First-principles data

We ran PBEsol on ScV₃Ru₄ (space group No. 123) and found that its volume is 14 Å³ per atom.

When Zn₈Sn₃GeO₁₆ (space group No. 8) is calculated with HSE06, the volume is 11 Å³ per atom.

We ran mBEEF on CdMg₃Se₄ (space group No. 166) and found that its volume is 21 Å³ per atom.

We ran r2SCAN on thallium(I) iodate (space group No. 160) and found that its volume is 19 Å³ per atom.

When normal spinel Mg2SnO4 (space group Fd-3m) is calculated with PBEsol, the volume is 11 Å³ per atom.

When Sc₂In₂Al₃N₇ (space group No. 160) is calculated with r2SCAN, the volume is 10 Å³ per atom.

We ran LDA on LaScAl2 (space group Fm-3m) and found that its volume is 22 Å³ per atom.

We ran r2SCAN+SOC on Bi₂In₂S₅O (space group No. 1) and found that its volume is 24 Å³ per atom.

We ran PBEsol0 on InAl₃GaPAs₄ (space group No. 8) and found that its volume is 23 Å³ per atom.

When CsRbCdCa2O4 (space group Cm) is calculated with LDA, the volume is 19 Å³ per atom.

When Sn₂AlNbO₆ (space group No. 25) is calculated with r2SCAN+rVV10, the volume is 12 Å³ per atom.

We ran r2SCAN on LaInS₃ (space group No. 62) and found that its volume is 24 Å³ per atom.

We ran HISS on MgSeO4 (space group I-4) and found that its volume is 20 Å³ per atom.

We ran vdW-DF3-opt1 on YPd₂Cd (space group No. 194) (at 9 gigapascals) and found that its volume is 18 Å³ per atom.

When NiCu (space group No. 221) is calculated with HISS, the volume is 12 Å³ per atom.

When titanium dioxide-II (uniaxially strained by +2.4% along [010]) is calculated with SevenNet-0 (machine-learned potential), the volume is 11 Å³ per atom. In experiments on unstrained TiO2 (P42/mnm), the volume is 10.41 Å³/atom (diffraction).

We ran PBEsol on Ta2Ge (space group I4/mcm) and found that its volume is 16 Å³ per atom.

We ran HSE06 on Sr₂MoWO₆ (space group No. 2) and found that its volume is 12 Å³ per atom.

We ran PET-OMAD-S (machine-learned potential) on InGa₂P₂Sb (space group No. 44) (uniaxially strained by -1.5% along [010]) and found that its volume is 24 Å³ per atom.

When SrCaAu2Al2 (space group P-3m1) is calculated with SevenNet-0 (machine-learned potential), the volume is 24 Å³ per atom.

We ran MACE-MPA-0 (machine-learned potential) on orthorhombic zinc germanium nitride (space group No. 33) (biaxial ε∥ = +1.5%, (001) plane) and found that its volume is 12 Å³ per atom. In experiments on unstrained ZnGeN2 (Pna21), the volume is 11.40 Å³/atom (diffraction).

We ran PET-MAD-S 1.6 (machine-learned potential) on Sn₂S₅ (space group No. 12) and found that its volume is 28 Å³ per atom.

When Ba2Pd3Ga (space group Pmm2) is calculated with BEEF-vdW, the volume is 28 Å³ per atom.

We ran PBEsol on YPt₂Ag₃ (space group No. 44) and found that its volume is 18 Å³ per atom.

When In₇PAs₆ (space group No. 160) (at 6 gigapascals) is calculated with r2SCAN, the volume is 26 Å³ per atom.

We ran LDA on NbWSe3Te (space group P3m1) and found that its volume is 21 Å³ per atom.

We ran optB86b-vdW on YNbN₂ (space group No. 194) (biaxial ε∥ = +4.5%, (0001) plane) and found that its volume is 13 Å³ per atom.

We ran HSE06 on CaSn2As (space group P4/mmm) and found that its volume is 25 Å³ per atom.

When AuSnSb (space group No. 216) is calculated with PET-OMat-S (machine-learned potential), the volume is 27 Å³ per atom.

We ran HISS on Ti₃BC₃ (space group No. 123) and found that its volume is 10 Å³ per atom.

We ran PET-MAD-S 1.6+D3(BJ) (machine-learned potential) on Na2LiAs (space group P63/mmc) and found that its volume is 21 Å³ per atom.

We ran PBEsol on Sn3GeSi2 (space group Imm2) and found that its volume is 27 Å³ per atom.